At the r²SCAN level, BaMgSiS4 (P21/m) shows a shear elastic modulus of 20.6 GPa, an E of 51.9 GPa, a Poisson's ratio ν of 0.26, a mass per unit volume of 3.17 g cm⁻³, a bulk modulus (K) of 35.3 GPa and a universal elastic anisotropy (AU) of 0.81.
At the r²SCAN level, AgCu2F8 (P21/c) shows a shear elastic modulus of 13.4 GPa, an E of 35.2 GPa, a Poisson's ratio ν of 0.31, a mass per unit volume of 4.70 g cm⁻³, a bulk modulus (K) of 29.7 GPa and a universal elastic anisotropy (AU) of 2.1.
According to r²SCAN, Li4Ga3Si3O12Cl (P-43n) has a shear elastic modulus of 31.5 GPa, an E of 80.2 GPa, a Poisson's ratio ν of 0.27, a mass per unit volume of 2.97 g cm⁻³, a bulk modulus (K) of 58.6 GPa and a universal elastic anisotropy (AU) of 0.47.
According to r²SCAN, La2Al17 (R-3m) has a shear elastic modulus of 31.1 GPa, an E of 82.8 GPa, a Poisson's ratio ν of 0.33, a mass per unit volume of 3.50 g cm⁻³, a bulk modulus (K) of 80.9 GPa and a universal elastic anisotropy (AU) of 0.13.
According to r²SCAN, WRh7 (Fm-3m) has a shear elastic modulus of 171 GPa, an E of 431 GPa, a Poisson's ratio ν of 0.26, a mass per unit volume of 13.5 g cm⁻³, a bulk modulus (K) of 296 GPa and a universal elastic anisotropy (AU) of 0.28.
According to r²SCAN, SrMg4Si2 (P42/mnm) has a shear elastic modulus of 35.8 GPa, an E of 87.0 GPa, a Poisson's ratio ν of 0.22, a mass per unit volume of 2.53 g cm⁻³, a bulk modulus (K) of 50.8 GPa and a universal elastic anisotropy (AU) of 0.11.
According to r²SCAN, ordered MgTe0.5Se0.5 (P4/mmm) has a shear elastic modulus of 38.6 GPa, an E of 94.5 GPa, a Poisson's ratio ν of 0.22, a mass per unit volume of 4.50 g cm⁻³, a bulk modulus (K) of 56.7 GPa and a universal elastic anisotropy (AU) of 0.00.
According to r²SCAN, YRh2GeSi (I4mm) has a shear elastic modulus of 84.0 GPa, an E of 213 GPa, a Poisson's ratio ν of 0.27, a mass per unit volume of 7.82 g cm⁻³, a bulk modulus (K) of 154 GPa and a universal elastic anisotropy (AU) of 0.20.
According to r²SCAN, CaPd2PtB (P4mm) has a shear elastic modulus of 34.5 GPa, an E of 95.8 GPa, a Poisson's ratio ν of 0.39, a mass per unit volume of 9.73 g cm⁻³, a bulk modulus (K) of 143 GPa and a universal elastic anisotropy (AU) of 1.5.
According to r²SCAN, Ca5Mg4In4 (I4/m) has a shear elastic modulus of 13.9 GPa, an E of 36.9 GPa, a Poisson's ratio ν of 0.33, a mass per unit volume of 3.37 g cm⁻³, a bulk modulus (K) of 35.7 GPa and a universal elastic anisotropy (AU) of 4.1.
According to r²SCAN, strontium hafnate (Imma) has a shear elastic modulus of 89.4 GPa, an E of 228 GPa, a Poisson's ratio ν of 0.27, a mass per unit volume of 7.63 g cm⁻³, a bulk modulus (K) of 167 GPa and a universal elastic anisotropy (AU) of 0.22. In the lab, SrHfO3 (Pnma) shows a Young's modulus of 219.8 GPa (polycrystal). In the lab, SrHfO3 (orthorhombic perovskite, Pnma) shows a shear modulus of 87.9 GPa (ceramic, 298 K, 91% dense, ultrasonic pulse-echo) and a density of 7.6 g/cm³.
According to r²SCAN, Sc3RuPd2Ga3 (P-62m) has a shear elastic modulus of 44.4 GPa, an E of 119 GPa, a Poisson's ratio ν of 0.34, a mass per unit volume of 7.21 g cm⁻³, a bulk modulus (K) of 122 GPa and a universal elastic anisotropy (AU) of 0.16.
According to r²SCAN, MgZrPd2Ga2 (P-3m1) has a shear elastic modulus of 41.3 GPa, an E of 110 GPa, a Poisson's ratio ν of 0.33, a mass per unit volume of 7.68 g cm⁻³, a bulk modulus (K) of 104 GPa and a universal elastic anisotropy (AU) of 0.78.
According to r²SCAN, Ba2InOsO6 (Fm-3m) has a shear elastic modulus of 86.7 GPa, an E of 220 GPa, a Poisson's ratio ν of 0.27, a mass per unit volume of 8.03 g cm⁻³, a bulk modulus (K) of 161 GPa and a universal elastic anisotropy (AU) of 0.02.
At the r²SCAN level, Ca2BiHfO6 (R3) shows a shear elastic modulus of 61.6 GPa, an E of 160 GPa, a Poisson's ratio ν of 0.30, a mass per unit volume of 6.69 g cm⁻³, a bulk modulus (K) of 129 GPa and a universal elastic anisotropy (AU) of 0.17.
According to r²SCAN, Ti3PdAl2 (Cmmm) has a shear elastic modulus of 63.3 GPa, an E of 163 GPa, a Poisson's ratio ν of 0.29, a mass per unit volume of 5.28 g cm⁻³, a bulk modulus (K) of 129 GPa and a universal elastic anisotropy (AU) of 2.2.